First-principles data

Calculations on sodium lithium sulfide (NaLi<sub>5</sub>S<sub>3</sub>) (Imm2) with r²SCAN (remark: doubtful) yield a mean electron effective mass of 0.43 m_e.
Calculations on TaRuRhCu intermetallic (P4mm) with PET-OMat-S (machine-learned potential) yield a shear modulus (Hill average) of 79.08 GPa, a Young's modulus (Hill average) of 211.4 GPa, an elastic constant C11 of 283.5 GPa, an elastic constant C12 of 211.7 GPa, an elastic constant C13 of 151.9 GPa and an elastic constant C33 of 344.1 GPa.
Calculations on vanadium aluminum nitride (VAlN<sub>2</sub>) (P-4m2) with optB88-vdW (remark: doubtful: it includes the strain energy of another functional's geometry) yield a formation energy of -1.12 eV/atom.
Calculations on dolomite (CaMgC<sub>2</sub>O<sub>6</sub>) ((0001) biaxial strain, ε<sub>∥</sub> = -3%, ε<sub>⊥</sub> = 0) with GGA-PBE (remark: doubtful) yield a hole mass (harmonic mean over directions) of 3.434 m_e.
Calculations on TaW2Nb (Pmmm) with PET-OMAD-S (machine-learned potential) yield a volume of 16.5 Å³/atom.
With GGA-PBEsol, we obtain for sudburyite (PdSb) (P63/mmc) a bulk modulus of 122 GPa.
With GGA-PBEsol, we obtain for Li (Fm-3m) a lattice constant a of 4.309 Å, a density of 0.576 g/cm³, a mean distance to the nearest neighbour of 3.047 Å and a mean distance from Li to its 12 nearest neighbours of 3.047 Å. When it is measured, a = 4.41 Å (polycrystal, 77 K, X-ray diffraction) and the density is 0.5445 g/cm³ (ccp, 78 K).
Calculations on L12 ScAl3 (Pm-3m) (at 15 GPa) with LAK yield a density of states within about 0.2 eV of the Fermi level of 0.247 states/eV per atom and a mean Fermi velocity of 9.266 10⁵ m/s.
Calculations on Na2Te (Fm-3m) with PET-OMAD-S (machine-learned potential) yield a bulk modulus of 19 GPa.
Calculations on aluminum zirconium carbide (AlZrC<sub>2</sub>) (R-3m) with SevenNet-0 (machine-learned potential) (remark: without LO-TO splitting) yield a highest zone-center phonon frequency of 756 cm-1.
With RPBE, we obtain for L12 ScPt<sub>3</sub> (Pm-3m) (+4.5% strain along [001], no Poisson relaxation) a computed band gap of 0.00 eV.
Calculations on InAuAgSn (P3m1) (on the lattice of InAuPdSn) with GGA-PBEsol yield a phonon-limited resistivity at 300 K of 11.0 μΩ cm.
Calculations on cubic Li<sub>3</sub>Sb with GGA-PBEsol yield a volume of 17.2 Å³/atom. In experiments on Li3Sb (Fm-3m), the volume is 17.75 Å³/atom (diffraction).
With r²SCAN, we obtain for potassium telluride (K<sub>2</sub>Te) (Fm-3m) (+2% equibiaxial strain in (001)) a computed band gap of 2.50 eV.
Calculations on cubic antiperovskite La<sub>3</sub>AlN (lattice fixed to that of La<sub>3</sub>InN) with r²SCAN yield a bulk modulus of 63 GPa.
Calculations on YGa<sub>2</sub> intermetallic (P6/mmm) with GGA-PBEsol yield a resistivity times mean free path, ρλ (in the basal plane) of 13.27 10⁻¹⁶ Ω m² and a resistivity times mean free path, ρλ (along c) of 17.38 10⁻¹⁶ Ω m².
With GGA-PBEsol, we obtain for ScInN2 (R3m) (at 5 GPa) a change in volume of -3.243 %.
Calculations on CdCl2-type CdBr<sub>2</sub> with HSE06@PBE yield a computed band gap of 3.80 eV. As measured, it has an optical gap of 4.96 eV (lowest exciton absorption band).
With GGA-PBEsol, we obtain for w-AlN (4.5 GPa) an elastic Debye temperature of 915.2 K. Experiment gives AlN (P63mc) at ambient pressure a Debye temperature of 950 K.
With HSE06@PBE, we obtain for InGa3N4 (I-42m) a computed band gap of 2.11 eV. Experimentally, In0.25Ga0.75N (alloy, wurtzite, P63mc) has a band gap of 2.71 eV (film, spectroscopic ellipsometry).
With GGA-PBEsol, we obtain for defect chalcopyrite CdGa<sub>2</sub>S<sub>4</sub> (remark: doubtful) a lattice constant c of 10.18 Å. When CdGa2S4 (I-4) is measured, a = 5.577, c = 10.08 Å (defect chalcopyrite, 298 K).
Calculations on B2 ScRu (Pm-3m) with PET-MAD-S 1.6 (machine-learned potential) yield a shear modulus (Hill average) of 54.61 GPa, a Young's modulus (Hill average) of 143.5 GPa, an elastic constant C11 of 235.4 GPa, an elastic constant C12 of 75.22 GPa, an elastic constant C44 of 42.08 GPa and a Poisson's ratio (Hill average) of 0.314. In the lab, it shows a Young's modulus of 155 GPa (B2).
With PET-OMAD-S (machine-learned potential), we obtain for BN (F-43m) (at 20 GPa) a bulk modulus of 445 GPa. In the lab, BN (zinc blende, F-43m) at ambient pressure shows a bulk modulus of 395 GPa (single crystal, 295 K, x-ray diffraction in diamond anvil cell).
Calculations on rock-salt SrS (Fm-3m) (at 2 GPa) with PET-OMat-S (machine-learned potential) yield a mean lattice thermal conductivity at 300 K of 13.84 W/(m K) and a mean lattice thermal conductivity at 300 K with a single isotope of each element of 13.96 W/(m K).